Calculated properties

Calculations on ZrReH₆ in R3m with r²SCAN yield an average volume per atom of 9.0 Å^3/atom.
With r²SCAN, we obtain for KAuTe in Pmma an average volume per atom of 34.1 Å^3/atom. Experiment gives KAuTe (P63/mmc) a volume of 30.36 Å³/atom (diffraction).
With r²SCAN, we obtain for LiYSb₂ in P4/nmm an average volume per atom of 24.6 Å^3/atom.
Calculations on K2O in P42/mnm with r²SCAN yield an average volume per atom of 25.6 Å^3/atom. As measured, K2O (Fm-3m) has a volume of 22.22 Å³/atom (diffraction).
Calculations on Ag₃SbI₆ in R3 with r²SCAN+rVV10 yield an average volume per atom of 37.2 Å^3/atom.
Calculations on CuScS2 in P3m1 with r²SCAN+rVV10 yield an average volume per atom of 17.9 Å^3/atom. Experiment gives it a volume of 18.40 Å³/atom (diffraction).
Calculations on NaSnBr₃ in R3c with r²SCAN+rVV10 yield an average volume per atom of 32.4 Å^3/atom.
Calculations on SbTe3 in P-3m1 with optB86b-vdW yield an average volume per atom of 33.1 Å^3/atom.
With r²SCAN, we obtain for W₂Re₂Al₁₁ in P1̄ an average volume per atom of 15.3 Å^3/atom.
Calculations on Ba₂PbWO₆ in Fm3̄m with HSE yield an average volume per atom of 16.3 Å^3/atom.
With optB86b-vdW, we obtain for PtTeSe in P3m1 an average volume per atom of 22.6 Å^3/atom.
With r²SCAN+rVV10, we obtain for TlGe3AsSe5 in P1 an average volume per atom of 26.7 Å^3/atom.
Calculations on elpasolite Cs₂NaInBr₆ with r²SCAN+rVV10 yield an average volume per atom of 33.7 Å^3/atom.
With HSE06+D3, we obtain for TaNbO₄Br₂ in Pm an average volume per atom of 16.7 Å^3/atom.
Calculations on CaFe₂P₂ in I4/mmm with r²SCAN yield an average volume per atom of 16.0 Å^3/atom. Experiment gives CaFe2P2 (I4/mmm) a volume of 14.84 Å³/atom (diffraction).
Calculations on rock-salt YAs in Fm-3m with r²SCAN yield an average volume per atom of 24.7 Å^3/atom. Experiment gives it a volume of 24.21 Å³/atom (diffraction).
Calculations on Hf2AuC in P63/mmc with GGA-PBEsol yield an average volume per atom of 16.0 Å^3/atom.
With r²SCAN+rVV10, we obtain for Cd₂ZnTeO₆ in P2₁/c an average volume per atom of 11.5 Å^3/atom.
With r²SCAN, we obtain for RbBiB₂O₆ in Ama2 an average volume per atom of 14.3 Å^3/atom.
Calculations on Ta2Nb in Cmme with r²SCAN yield an average volume per atom of 18.0 Å^3/atom.
Calculations on PbSb₂O₆ in P3̄1m with r²SCAN+rVV10 yield an average volume per atom of 14.5 Å^3/atom. Measurements on PbSb2O6 (P-31m) find a volume of 14.54 Å³/atom (diffraction).
With r²SCAN, we obtain for Lu₂Pd₆BH in Fm3̄m an average volume per atom of 14.6 Å^3/atom.
Calculations on Zn(OH)2 in P21 with rev-vdW-DF2 yield an average volume per atom of 8.6 Å^3/atom. As measured, Zn(OH)2 (P212121) has a volume of 10.65 Å³/atom (50 K, diffraction).
Calculations on CsHg₂ in Imma with r²SCAN yield an average volume per atom of 38.3 Å^3/atom.
With r²SCAN, we obtain for Li₂RhP₂ in P4/mbm an average volume per atom of 14.2 Å^3/atom.
Calculations on RaPd2As2 in P4/mmm with r²SCAN yield an average volume per atom of 23.3 Å^3/atom.
Calculations on NaLaGe₂Se₄ in Cm with r²SCAN yield an average volume per atom of 26.7 Å^3/atom.
With HSE, we obtain for Cs₂LiBiF₆ in Fm3̄m an average volume per atom of 18.2 Å^3/atom.
With GGA-PBEsol, we obtain for Na₂CO₃ in Cc an average volume per atom of 11.5 Å^3/atom. As measured, Na2CO3 (C2/m) has a volume of 11.39 Å³/atom (110 K, diffraction).
Calculations on Cs₃VSe₄ in I4̄3m with r²SCAN+rVV10 yield an average volume per atom of 38.3 Å^3/atom.
With r²SCAN, we obtain for Ba₄MoO₄(PO₄)₂ in P3̄m1 an average volume per atom of 15.6 Å^3/atom.
With r²SCAN, we obtain for Ta₂MoH₂ in I4/mmm an average volume per atom of 11.4 Å^3/atom.